Calculated properties

LDA gives a sheet of TaMoS4 (Pm) (2 ML) a work function φ of 6.2 eV. r2SCAN predicts that the (001) facet of orthorhombic PdGe (film thickness 12.7 Å) has a work function φ of 4.6 eV. r2SCAN gives the (100) surface of Ag2Ti2SiGe (Pmn21) (5.7 Å film) a work function φ of 4.3 eV. PBE gives the (100) facet of NbAs (I41md) (film thickness 3.4 Å) (remark: doubtful: the cells may differ in a second way, such as a distortion that only some of them made, so their differences needn't come from the stated change) a work function φ of 4.8 eV. r2SCAN+rVV10 gives the (010) facet of Ag2Ni3Sn2 (Cm) (film thickness 6.0 Å) a work function φ of 4.5 eV. r2SCAN+SOC gives the (001) facet of W2C (Pbcn) (film thickness 7.8 Å) a work function φ of 4.0 eV. In experiments on W2C (phase not stated), the work function is 4.58 eV (Richardson value, A = 190 A/cm2K2, thermionic emission). PBEsol predicts that the (001) facet of MoCrSi2 (P21) (film thickness 4.7 Å) has a work function φ of 4.2 eV. PBEsol predicts that the (110) facet of fcc Co (film thickness 3.7 Å) has a work function φ of 4.5 eV. When Co (fcc, Fm-3m) is measured, the work function is 5 eV. PBE gives the (11-20) surface of AgBiS2 (R-3m) (6.0 Å film) a work function φ of 4.4 eV. PBEsol gives the (110) surface of Ti2PdZn (P4/mmm) (4.5 Å film) a work function φ of 4.6 eV. PBE predicts that the (010) facet of CoNiGe2 (Pmc21) (film thickness 6.0 Å) has a work function φ of 4.3 eV. PBE gives a (101) film of LaFe2P2 (about 7 Å thick, orientation given in the ordered crystal's axes, with bismuth in place of the outermost phosphorus) a work function φ of 4.3 eV. PBE gives the (110) surface of L10 PtFe (P4/mmm) (3.8 Å film) a work function φ of 4.8 eV. PBEsol gives the (101) facet of W2B (I4/mcm) (film thickness 5.4 Å) a work function φ of 4.4 eV. PBEsol gives the (100) facet of Co3B (Pnma) (film thickness 7.6 Å) a work function φ of 4.8 eV. PBEsol gives the (010) facet of CoB (Pnma) (film thickness 7.6 Å) a work function φ of 5.5 eV. r2SCAN predicts that the (11-20) facet of Ru4Co3 (R-3m) (film thickness 5.2 Å) (remark: doubtful) has a work function φ of 4.4 eV. PBEsol predicts that the (110) facet of FeGa (Pm-3m) (film thickness 8.1 Å) has a work function φ of 4.6 eV. PBE predicts that the (100) facet of W3Mo2Si10 (C2/m) (film thickness 8.3 Å) has a work function φ of 4.5 eV. LDA predicts that the (110) facet of γ-TiAl (film thickness 8.0 Å) has a work function φ of 4.2 eV. r2SCAN predicts that the (11-20) facet of Ti3AlN4 (P3m1) (film thickness 6.4 Å) has a work function φ of 3.5 eV. PBEsol gives the (010) facet of Ge2Sb2Te5 (Cm) (film thickness 9.0 Å) a work function φ of 4.7 eV. Experiment gives Ge2Sb2Te5 (metastable rock salt, Fm-3m) a work function of 5.1 eV (film, (111) face, laser photoemission). PBE predicts that the (100) facet of CoNiGeSi (P21) (film thickness 4.6 Å) has a work function φ of 4.7 eV. PBE predicts that the (100) facet of MgZnO2 (Cmmm) (film thickness 15.5 Å) has a work function φ of 5.3 eV. PBE gives the (010) facet of SnSi3CGe3 (Cm) (film thickness 5.7 Å) a work function φ of 4.7 eV. PBE predicts that the (010) facet of Al5InN6 (C2/m) (film thickness 4.4 Å) has a work function φ of 4.5 eV. PBEsol predicts that the (110) facet of Nb2Mo3 (C2/m) (film thickness 12.7 Å) has a work function φ of 4.1 eV. PBE gives the (10-10) surface of BaCu (P63/mmc) (3.9 Å film) a work function φ of 2.6 eV. In the lab, BaCu (P63/mmc) shows a work function of 2.5 eV. PBE gives the (100) facet of CaLi2 (I4/mmm) (film thickness 5.7 Å) a work function φ of 2.9 eV. PBEsol predicts that the (100) facet of B2Te5 (I4/m) (film thickness 4.0 Å) has a work function φ of 5.3 eV. r2SCAN+D3(BJ) gives the (10-10) surface of C14 HfAl2 (P63/mmc) (9.1 Å film) a work function φ of 3.9 eV. r2SCAN gives a sheet of VSe2 (P-3m1) (2 layers) (remark: doubtful) a work function φ of 5.1 eV. When VSe2 (P-3m1) is measured, the work function is 5 eV (film, 1 layer, 300 K, synchrotron photoemission).